First-principles data

With hybrid DFT (HSE06), we obtain for neutral V_Zn (4-fold site) in Zn2Sn3O8 (P6_3mc, #186) (26 atoms per supercell) a calculated largest eigenvalue gap in the neighborhood of the Fermi level of 1.569 eV, a calculated HOMO-LUMO gap of 1.427 eV, a net spin magnetic moment per cell of 2 μB and a highest spin moment of any atom of 0.528 μB.

With WC, we obtain for a neutral Si-on-C antisite (site 5 of 6) in SnSi5C6 (P3m1) (48-atom cell) a calculated largest eigenvalue gap in the neighborhood of the Fermi level of 0.208 eV and a calculated HOMO-LUMO gap of 0.208 eV.

With HSE06@PBE, we obtain for MgCdZn3Se5 (Imm2) a calculated largest eigenvalue gap in the neighborhood of the Fermi level of 2.160 eV and a calculated HOMO-LUMO gap of 2.160 eV.

Calculations on Bi substituting for Sn in a sheet of SnSe2 (25% Bi) with DFT (r2SCAN) yield a calculated largest eigenvalue gap in the neighborhood of the Fermi level of 0.493 eV and a calculated HOMO-LUMO gap of 0.000 eV.

With HSE06@PBE, we obtain for a neutral O vacancy (site 3 of 4) in monoclinic LaTaO4 (P21/c) (24-atom cell) a calculated largest eigenvalue gap in the neighborhood of the Fermi level of 3.404 eV and a calculated HOMO-LUMO gap of 1.289 eV.

In the lab, RbBe2BO3F2 (R32) shows an optical gap of 7.75 eV (UV absorption edge). Calculations on RbBe2BO3F2 (R32, #155) with AM05 yield a calculated largest eigenvalue gap in the neighborhood of the Fermi level of 6.300 eV and a calculated HOMO-LUMO gap of 6.300 eV.

Calculations on a neutral Li interstitial in BaO2 (Immm) (under -1.6% of biaxial strain in the (100) plane, 24-atom cell) with LAK yield a calculated largest eigenvalue gap in the neighborhood of the Fermi level of 2.954 eV and a calculated HOMO-LUMO gap of 0.000 eV.

Calculations on neutral Al_i in kalsilite (KAlSiO4) (P6_3, #173) (42 atoms per supercell) with HSE06@PBE yield a calculated largest eigenvalue gap in the neighborhood of the Fermi level of 2.548 eV, a calculated HOMO-LUMO gap of 2.276 eV, a net spin magnetic moment per cell of 1 μB and a highest spin moment of any atom of 0.261 μB.

Calculations on Cd3Zn3SSe5 (P3m1) with HSE06@PBE yield a calculated largest eigenvalue gap in the neighborhood of the Fermi level of 1.529 eV and a calculated HOMO-LUMO gap of 1.529 eV.

Measurements on CdS (P63mc) find a band gap of 2.4 eV (295 K). With DFT (r2SCAN), we obtain for wurtzite cadmium sulphide (P6_3mc, #186) a calculated largest eigenvalue gap in the neighborhood of the Fermi level of 1.592 eV and a calculated HOMO-LUMO gap of 1.592 eV.

With PBE+D3(BJ), we obtain for neutral V_S (site 5 of 7) in ordered WSe0.25S1.75 (Cm, #8) (24 atoms per supercell) a calculated largest eigenvalue gap in the neighborhood of the Fermi level of 0.559 eV and a calculated HOMO-LUMO gap of 0.559 eV.

Calculations on Ge2SiN4 (I-42d) with DFT (LDA) yield a calculated largest eigenvalue gap in the neighborhood of the Fermi level of 2.715 eV and a calculated HOMO-LUMO gap of 2.715 eV.

In experiments on W0.75Mo0.25S2 (alloy, P63/mmc), the optical gap is 1.9 eV (1 layer, reflectance contrast at room temperature). With hybrid DFT (HSE06), we obtain for ordered W0.75Mo0.25S2 (Pmm2, #25) a calculated largest eigenvalue gap in the neighborhood of the Fermi level of 1.382 eV and a calculated HOMO-LUMO gap of 1.382 eV.

Experimentally, undoped Y2O3 (cubic, Ia-3) has a band gap of 5.6 eV. Calculations on a neutral O vacancy (4-fold site) in A-type Y2O3 (P-3m1) (30-atom cell) with DFT-PBE yield a calculated largest eigenvalue gap in the neighborhood of the Fermi level of 2.836 eV and a calculated HOMO-LUMO gap of 1.065 eV.

Calculations on Sn_Ga (next to 1 Ga and 3 Se) in ordered In0.25Ga0.75Se0.5S0.5 (P3m1, #156) (1 out of 12) with PBE+D3(BJ) (remark: doubtful) yield a calculated largest eigenvalue gap in the neighborhood of the Fermi level of 0.617 eV.

With DFT-PBE, we obtain for neutral V_O (3-fold site) in ordered K0.5Li0.5TaO3 (R3, #146) (30 atoms per supercell) (remark: doubtful: the moment doesn't fit the electron count, so bands are partly filled on this k-mesh) a calculated largest eigenvalue gap in the neighborhood of the Fermi level of 1.997 eV and a calculated HOMO-LUMO gap of 0.000 eV.